Calculated properties

compound  symmetry  system  measured  theory  remark  result
TiSi2C3  Cm  gallium dopant on a silicon site (site 1 of 4), sublattice concentration 1/16  -  r2SCAN  -  calculated largest eigenvalue gap in the neighborhood of the Fermi level 1.295 eV; calculated energy gap between occupied and unoccupied states 0.259 eV
Ba2CdSe2F2  P-4m2  neutral vacancy on the selenium sublattice, simulation box of 28 atoms  -  DD-r2SCANH  -  calculated largest eigenvalue gap in the neighborhood of the Fermi level 2.045 eV; calculated energy gap between occupied and unoccupied states 2.045 eV
Ca2SnO4  Pbam  Ti substituting for Sn, 1 in 4  undoped Ca2SnO4 (Pbam): band gap 5.05 eV  HSE12s  -  calculated largest eigenvalue gap in the neighborhood of the Fermi level 4.843 eV; calculated energy gap between occupied and unoccupied states 4.843 eV
Sn3PtS3Se5  P3m1  -  -  r2SCAN+rVV10  -  calculated largest eigenvalue gap in the neighborhood of the Fermi level 0.466 eV; calculated energy gap between occupied and unoccupied states 0.466 eV
Al6P5As  C222  cadmium dopant on an aluminum site (next to 1 As and 3 P), sublattice concentration 1/24  -  HSE06  -  calculated largest eigenvalue gap in the neighborhood of the Fermi level 2.003 eV; calculated energy gap between occupied and unoccupied states 0.000 eV
Ba2WO5  Pnma  strontium dopant on a barium site (site 1 of 2), sublattice concentration 1/8  undoped Ba2WO5 (Pnma): band gap 3.9 eV (powder, UV-vis diffuse reflectance)  HSE06  -  calculated largest eigenvalue gap in the neighborhood of the Fermi level 4.359 eV; calculated energy gap between occupied and unoccupied states 4.359 eV
cubic perovskite BaZrO3  -  silicon dopant on an oxygen site, Si doping level: 4.17%  undoped BaZrO3 (cubic perovskite, Pm-3m): band gap 5.3 eV  HSE06  -  calculated largest eigenvalue gap in the neighborhood of the Fermi level 1.702 eV; calculated energy gap between occupied and unoccupied states 1.528 eV; total spin moment m_s of the cell 2 μB; largest local spin magnetic moment μ_spin 0.733 μB
HfSe3  P21/m  -  optical gap 1.02 eV (ZrSe3 type, diffuse reflectance spectroscopy)  HSE06  -  calculated largest eigenvalue gap in the neighborhood of the Fermi level 0.922 eV; calculated energy gap between occupied and unoccupied states 0.922 eV
thortveitite-type Y2Si2O7  -  -  -  r2SCAN0  -  calculated largest eigenvalue gap in the neighborhood of the Fermi level 7.696 eV; calculated energy gap between occupied and unoccupied states 7.696 eV
Ba5Sb4  P21/c  radium dopant on a barium site (site 1 of 3), sublattice concentration 1/20  -  HSE06  -  calculated largest eigenvalue gap in the neighborhood of the Fermi level 0.674 eV; calculated energy gap between occupied and unoccupied states 0.674 eV
K2B2ZrO6  R-3m  Ca substituting for K, 1 in 8  -  PBEsol  -  calculated largest eigenvalue gap in the neighborhood of the Fermi level 3.709 eV; calculated energy gap between occupied and unoccupied states 0.000 eV
ilmenite-type LiNbO3  -  tin dopant on a lithium site, sublattice concentration 1/8  undoped LiNbO3 (R3c): optical gap 3.7 eV (single crystal)  LDA  doubtful  calculated largest eigenvalue gap in the neighborhood of the Fermi level 1.800 eV
BaTiO3  C2221  lutetium dopant on a barium site (site 1 of 2), sublattice concentration 1/6  BaTiO3 (perovskite): band gap 3.2 eV (approximate, undoped)  HSE06  doubtful: the k-mesh, or the interpolation on it, may be too coarse  calculated largest eigenvalue gap in the neighborhood of the Fermi level 3.424 eV; total spin moment m_s of the cell 0.500 μB; largest local spin magnetic moment μ_spin 0.141 μB
Cd4SSe3  Pm  -  -  PBEsol  -  calculated largest eigenvalue gap in the neighborhood of the Fermi level 0.606 eV; calculated energy gap between occupied and unoccupied states 0.606 eV
SrBiO3  C2/c  -  -  PBEsol  -  calculated largest eigenvalue gap in the neighborhood of the Fermi level 0.572 eV; calculated energy gap between occupied and unoccupied states 0.572 eV
Ga3AlP2As2  Fmm2  neutral vacancy on the gallium sublattice (site 1 of 2), simulation box of 32 atoms  -  rMS-RPBEl  -  calculated largest eigenvalue gap in the neighborhood of the Fermi level 1.185 eV; calculated energy gap between occupied and unoccupied states 0.000 eV
Rb2Te5  C2/m  -  -  PBEsol  -  calculated largest eigenvalue gap in the neighborhood of the Fermi level 0.203 eV; calculated energy gap between occupied and unoccupied states 0.203 eV
Ca2BiSbO6  R3  neutral bismuth interstitial, simulation box of 40 atoms  -  HSE06  -  calculated largest eigenvalue gap in the neighborhood of the Fermi level 1.299 eV; calculated energy gap between occupied and unoccupied states 0.000 eV
HgZn6Te7  P1  -  -  optB88-vdW  -  calculated largest eigenvalue gap in the neighborhood of the Fermi level 0.696 eV; calculated energy gap between occupied and unoccupied states 0.696 eV
K2SCl6  C2/m  bismuth dopant on a sulfur site, sublattice concentration 1/4  -  HSE06  -  calculated largest eigenvalue gap in the neighborhood of the Fermi level 1.759 eV; calculated energy gap between occupied and unoccupied states 0.755 eV; total spin moment m_s of the cell 1 μB; largest local spin magnetic moment μ_spin 0.144 μB
HfTiGe2O8  Pm  nitrogen dopant on an oxygen site (site 7 of 8), sublattice concentration 1/32  -  HSE06  -  calculated largest eigenvalue gap in the neighborhood of the Fermi level 3.406 eV; calculated energy gap between occupied and unoccupied states 3.406 eV; total spin moment m_s of the cell 1 μB; largest local spin magnetic moment μ_spin 0.731 μB
Al4GeSiO10  Amm2  neutral interstitial hydrogen, simulation box of 48 atoms  -  HSE06  -  calculated largest eigenvalue gap in the neighborhood of the Fermi level 5.303 eV; calculated energy gap between occupied and unoccupied states 0.000 eV
Cs3K2AuAs2  R-3m  neutral interstitial argon, simulation box of 32 atoms  -  HSE06  -  calculated largest eigenvalue gap in the neighborhood of the Fermi level 1.379 eV; calculated energy gap between occupied and unoccupied states 1.379 eV
Ag4TeO4S  P213  lead dopant on a silver site (3-fold site), sublattice concentration 1/16  -  PBEsol  -  calculated largest eigenvalue gap in the neighborhood of the Fermi level 0.998 eV; calculated energy gap between occupied and unoccupied states 0.000 eV